Calculated properties

- cubic Cu4 O1 S1 [P-43m, cubic], under uniaxial strain of +2% in the [111] direction, other dimensions fixed: PBEsol (remark: without LO-TO splitting) highest phonon wavenumber at q = 0 (without LO–TO splitting) 590 1/cm
- monoclinic Al7 Cu1 [C2/m, monoclinic], -1.2% (001) biaxial strain: PET-OMat-S (machine-learned potential) mean atomic volume 15.5 Å³ per atom
- tetragonal Be5 Cd1 Sb4 [P-42m, tetragonal]: PBEsol (remark: doubtful) DOS near E_F (about ±0.2 eV) 0.182 states/eV per atom
- trigonal As1 Cd2 Mg1 P1 [P3m1, trigonal], +1.2% uniaxial deformation along [11-20]: SCAN mean atomic volume 21.3 Å³ per atom
- orthorhombic Ga1 Pt2 Sb1 [Pmn21, orthorhombic]: RPBE DOS near E_F (about ±0.2 eV) 0.254 states/eV per atom
- HfZrO4 [Pc], +0.8% uniaxial strain along [010]: SCAN harmonic mean of the directional hole effective masses 1.998 m_e
- hexagonal S1 Ta1 [P63/mmc, hexagonal]: PBEsol mean atomic volume 14.9 Å³ per atom
- rhodochrosite (MnCO3) [R-3c]: r2SCAN computed band gap 3.40 eV
- wurtzite ZnTe [P63mc]: GW (G0W0@PBE) computed band gap 2.28 eV [experiment: ZnTe (P63mc): band gap = 2.3 eV (nanostructure, micro-photoluminescence of single nanowires at room temperature)]
- trigonal As6 Ga5 In1 [P3m1, trigonal], -1% uniaxial deformation along [0001]: PBEsol0 computed smallest valence-to-conduction band gap at the same k-point 1.573 eV
- orthorhombic ordered BaZr0.5Ti0.5O3 [Pmm2, orthorhombic]: PBE mean atomic volume 14.3 Å³ per atom
- trigonal Li13 Sn5 [P-3m1, trigonal], external pressure of 6 GPa: r2SCAN+D3(BJ)-ATM DOS near E_F (about ±0.4 eV) 0.158 states/eV per atom
- ordered W0.5Mo0.5S2, freestanding sheet: revPBE computed smallest valence-to-conduction band gap at the same k-point 1.670 eV
- L10 AgAu [P4/mmm]: PBE mean atomic volume 18.0 Å³ per atom
- triclinic Br4 Cd3 Cl2 [P-1, triclinic], -3.6% (100) biaxial strain: rev-vdW-DF2 mean atomic volume 26.7 Å³ per atom
- rhombohedral Co7 Ge3 Si3 Ti4 [R3m, rhombohedral], external pressure of 8 GPa: MACE-MPA-0 (machine-learned potential) mean atomic volume 12.2 Å³ per atom
- tetragonal As1 Li1 Mn1 [P4/nmm, tetragonal], -0.5% (001) biaxial strain: PET-OMat-S (machine-learned potential) mean atomic volume 15.6 Å³ per atom [experiment: unstrained As1 Li1 Mn1 (P4/nmm): volume = 18.72 Å³/atom (diffraction)]
- trigonal C2 Si1 Zr1 [P3m1, trigonal], P3m1 ordering, 25% unlike pairs: PBE mean atomic volume 13.4 Å³ per atom
- orthorhombic Ga2 N3 Y1 [Immm, orthorhombic]: MACE-MPA-0 (machine-learned potential) mean atomic volume 11.6 Å³ per atom
- monoclinic Nb1 O5 Ta1 [Pm, monoclinic]: PBE (remark: doubtful: it includes the strain energy of another functional's geometry) E_f -2.67 eV/atom
- cubic Hf1 Pt5 [F-43m, cubic]: PBE computed band gap 0.00 eV
- tetragonal Bi1 Pb1 [P4/mmm, tetragonal]: PET-OMAD-S (machine-learned potential) mean atomic volume 30.2 Å³ per atom
- tetragonal Pb1 S1 Zr1 [P4/nmm, tetragonal], external pressure of 0.5 GPa: PBEsol (remark: doubtful) density of states at the Fermi level 0.372 states/eV per atom
- trigonal Mg2 Sb2 Yb1 [P-3m1, trigonal], -0.75% (0001) biaxial strain: PET-OMat-S (machine-learned potential) (remark: doubtful: it relaxed to a cell whose proportions differ from the given one's by over 8%) strain energy per atom 0.827 meV/atom, average in-plane stress (tensile positive) -0.650 GPa